First-principles data

Task: estimate the PBEsol result for orthorhombic TiSiO4 (titanium orthosilicate) [Cmmm] (remark: without LO-TO splitting).
Answer: highest phonon wavenumber at q = 0 (without LO–TO splitting) 849 cm^-1

Task: estimate the PET-MAD-S 1.6+D3(BJ) (machine-learned potential) result for trigonal Ag2PtF6 [P-3m1] (remark: without LO-TO splitting).
Answer: highest phonon wavenumber at q = 0 (without LO–TO splitting) 573 cm^-1

Task: estimate the PET-OMat-S (machine-learned potential) result for monoclinic PdCo3Ge4 [Pm] (remark: without LO-TO splitting).
Answer: highest phonon wavenumber at q = 0 (without LO–TO splitting) 292 cm^-1

Q: What does Stillinger-Weber (force field) give for rhombohedral ordered ZnS0.2Te0.8 [R3m] (remark: without LO-TO splitting)?
A: The highest phonon wavenumber at q = 0 (without LO–TO splitting) is 399 cm^-1.

When unstrained GaAs (F-43m) is measured, the highest zone-centre phonon is 268.2 cm⁻¹ (far-infrared ellipsometry).
Q: What does PBE give for ZB gallium monoarsenide (uniaxial [111] strain of +1%) (remark: without LO-TO splitting)?
A: The highest phonon wavenumber at q = 0 (without LO–TO splitting) is 256 cm^-1.

Q: What does PET-MAD-S 1.6 (machine-learned potential) give for trigonal YScGaN3 [P3m1] (remark: without LO-TO splitting)?
A: The highest phonon wavenumber at q = 0 (without LO–TO splitting) is 665 cm^-1.

Task: estimate the MACE-MPA-0 (machine-learned potential) result for monoclinic ordered PtGe0.125Si0.875 [Cm] (remark: without LO-TO splitting).
Answer: highest phonon wavenumber at q = 0 (without LO–TO splitting) 371 cm^-1

Q: What does GFN1-xTB (tight binding) give for RePt9 [P-6m2] (remark: doubtful: it relaxed to a cell whose proportions differ from the given one's by over 8%; without LO-TO splitting)?
A: The highest phonon wavenumber at q = 0 (without LO–TO splitting) is 118 cm^-1.